DFT results

According to LAK, Hf2Ti2O (P-3m1, trigonal) has an atomic volume of 17.0 Å3/atom. According to GGA-PBEsol, LiAlI4 (lithium aluminum iodide) (I-4, tetragonal) (remark: doubtful: it relaxed to a cell whose proportions differ from the given one's by over 8%) has an atomic volume of 39.1 Å3/atom. According to HSE, Co2ZnSn (Fm-3m, cubic) (biaxial ε∥ = +0.8%, (110) plane) (remark: doubtful) has an atomic volume of 15.3 Å3/atom. At the GFN1-xTB (tight binding) level, TiSe2 (titanium(IV) selenide) (P42/mnm, tetragonal) (remark: doubtful: it relaxed to a cell whose proportions differ from the given one's by over 8%) shows an atomic volume of 21.1 Å3/atom. In experiments on TiSe2 (P-3m1), the volume is 21.80 Å³/atom (diffraction).